DFT results

Calculations on TaNb3As2P2 (#8) with PET-OMat-S (machine-learned potential) yield a bulk modulus of 176 GPa.
With DFT-PBEsol, we obtain for chalcopyrite ZnGeAs2 ((110) in-plane biaxial strain of -1.5%, no out-of-plane cell relaxation) a me* of 0.03 m₀.
In the lab, Li2TiO3 (β, C2/c) shows a density of 3.412 g/cm³ (ceramic, biphasic sample, nominal 50 mol% Li2TiO3 in Li4SiO4, XRD Rietveld refinement). Calculations on Li2TiO3 (C2/c) with DFT-PBE yield a D_calc of 3.435 g/cm³, an average nearest-neighbor distance of 1.999 angstrom, a lattice parameter a of 5.224 angstrom, a unit-cell parameter b of 8.634 angstrom, a unit-cell parameter c of 5.090 angstrom and a β angle of the conventional unit cell of 112.4 degrees.
With DFT (r2SCAN), we obtain for Cu2CdSn (#187) an electronic density of states near the Fermi level (within about 0.2 eV) of 0.454 states/eV per atom and an average band velocity magnitude at EF of 9.780 10⁵ m/s.
With DFT-PBE, we obtain for Sn3P4 (P63/m) a D_calc of 3.764 g/cm³, an average nearest-neighbor distance of 2.545 angstrom, a lattice parameter a of 10.88 angstrom, a unit-cell parameter c of 4.131 angstrom and a mean distance d_avg of the 3 nearest atoms from the P site of 2.562 angstrom.
With DFT (r2SCAN), we obtain for a nanosheet of As4Se3S3 (uniaxially strained by +2% along a shortest lattice vector) (remark: doubtful) an IP of 5.92 eV.
Calculations on Ni2GeSi (Pmm2) (+3% uniaxial strain along [100]) with DFT-PBEsol yield a lattice parameter a of 3.164 angstrom, a unit-cell parameter b of 3.229 angstrom, a unit-cell parameter c of 14.21 angstrom, a D_calc of 7.485 g/cm³, an average nearest-neighbor distance of 2.320 angstrom and a minimum first-shell distance around Ge of 2.366 angstrom.
With PBE+U, we obtain for SrFe2P2O8 (R-3) a formation energy from the elements of -2.50 eV atom⁻¹.
In experiments on SnF2 (P212121), the volume is 18.11 Å³/atom (diffraction). With AM05, we obtain for SnF2 (Fm-3m) a mean atomic volume of 16.5 A^3/atom.
When PbZrO3 (orthorhombic perovskite, Pbam) is measured, the bulk modulus is 154 GPa. With LAK, we obtain for cubic PbZrO3 (Pm-3m) a bulk modulus of 164 GPa.
Calculations on Sc3TaO7 (#20) with DFT-PBE yield a formation energy from the elements of -3.27 eV atom⁻¹.
Calculations on GeF2 (#19) with rev-vdW-DF2 yield a me* of 1.22 m₀.